Computed values

CAM-B3LYP run on ZnHg4SSeTe3 in Cm, monoclinic finished: computed band-gap energy = 2.2 eV
DFT-PBEsol run on B2 NiMn in Pm-3m, +3% uniaxial strain along [111] finished: computed band-gap energy = 0.0 eV; vs measured: unstrained NiMn (L1_0, P4/mmm): band gap 0 eV (a metal, no gap)
DFT-HSE06 run on CuIrS2 in R-3m, rhombohedral finished: computed band-gap energy = 2.0 eV
DFT-PBEsol run on CdVO3 in Cmcm (remark: doubtful: the gap is so narrow that the bands may be crossed or inverted) finished: computed band-gap energy = 0.0 eV
HISS run on HfRhNiSn in F-43m, cubic finished: computed band-gap energy = 0.0 eV
r2SCAN0 run on AlBNP in Pmc2_1, orthorhombic finished: computed band-gap energy = 2.5 eV
RS-DDH run on RbHS in Cmcm, orthorhombic finished: computed band-gap energy = 5.7 eV
DFT-HSE06 run on Mg2AuAg in P4/mmm, tetragonal finished: computed band-gap energy = 0.0 eV
DFT-HSE06 run on Rb2TaNbO6 in R3m, rhombohedral, constrained to the K2TaNbO6 lattice finished: computed band-gap energy = 3.1 eV
B3LYP run on Li2PtO3 in C2/m, monoclinic, +1.5% uniaxial deformation along [100] finished: computed band-gap energy = 4.0 eV; vs measured: unstrained Li2PtO3 (C2/m): band gap 2.3 eV (UV-visible reflectance)
DFT (LDA) run on Pt5ZnAl2 in Cmmm, orthorhombic finished: computed band-gap energy = 0.0 eV
DFT-HSE06 run on Ta3Pd in Pm-3n finished: computed band-gap energy = 0.0 eV
evGW0@PBEsol run on InGaZnO4 in R3m, rhombohedral, under 5 GPa pressure finished: computed band-gap energy = 3.4 eV; vs measured: InGaZnO4 (R-3m) at ambient pressure: band gap 3.27 eV (powder, optical gap)
revTPSS run on Zn2CdHgS3Se in Amm2, +1.5% biaxial strain in the (100) plane finished: computed band-gap energy = 0.6 eV
DFT-HSE06 run on IrPtGeSi in Pmn21 finished: computed band-gap energy = 0.0 eV
DFT-HSE06 run on 2H-CuAlO2 in P63/mmc, -3.6% biaxial strain in the (11-20) plane, other dimensions held finished: computed band-gap energy = 3.7 eV